- Al6PAs5 (space group P3m1): HSE06 calculated band gap 2.36 eV
- PdKCsI3Cl (space group Pm): HISS calculated band gap 2.38 eV
- Al2Y (space group I4/mmm), on the lattice of Mg2Y: OFR2 calculated band gap 0.00 eV; vs experiment: unstrained Al2Y (Fd-3m): band gap = 0 eV (a metal, no gap)
- PdSr3Ba2 (space group Immm), (001)-plane biaxial strain: -0.8%: HSE06 calculated band gap 0.00 eV
- Al2TeSe4 (space group I4/m), -3% uniaxial strain along [110]: GW (G₀W₀@HSE06) calculated band gap 2.74 eV
- BaCa2S3 (space group Immm): HSEsol calculated band gap 2.76 eV
- chalcopyrite BeGeAs2: GW (G₀W₀@r2SCAN) calculated band gap 1.38 eV
- Ga3NPSb (space group P3m1), at 2 GPa: r2SCAN calculated band gap 0.00 eV
- ZnCoBa2N (space group P4/mmm): MS0 calculated band gap 0.00 eV
- ordered Hf0.75Ti0.25O2 (space group C2/m): DD-RSH-CAM+SOC calculated band gap 5.56 eV
- ordered Hg0.2Zn0.8S0.4Te0.6 (space group R3m): HISS calculated band gap 0.56 eV
- Fe2MnTi3 (space group P4/mmm), 2 GPa: WC calculated band gap 0.00 eV
- AlGa2P3 (space group I-4m2), (001)-plane biaxial strain: +3%: HSE06 calculated band gap 1.93 eV
- GaZnAu2La (space group I-4m2), at the lattice parameters of SrAu2ZnGa: LDA calculated band gap 0.00 eV
- Cu2GaAl (space group C2/m): r2SCAN+SOC calculated band gap 0.00 eV
- SnCdSeO6 (space group P312): HSE06 calculated band gap 2.94 eV
- cubic ReO3 (space group Pm-3m): HSEsol calculated band gap 0.00 eV; vs experiment: band gap = 0 eV (a metal, no gap)
- V3S3SeTe2 (space group Cm): PBEsol calculated band gap 0.00 eV
- InHg2KSe4 (space group I222), strained +1.5% in shear between [100] and [010]: PBEsol calculated band gap 1.25 eV
- ordered ScSe0.75S0.25 (space group Pm-3m): HSE06 calculated band gap 0.00 eV
- HfSn3Zr4P2 (space group Fmmm): HISS calculated band gap 0.00 eV
- Cd2MgSSe2 (space group Immm): HSE06 calculated band gap 1.09 eV
- CaB2C2 (space group I4/mcm): HSE06 calculated band gap 1.00 eV
- RbPtF6 (space group R-3m): OFR2 calculated band gap 0.00 eV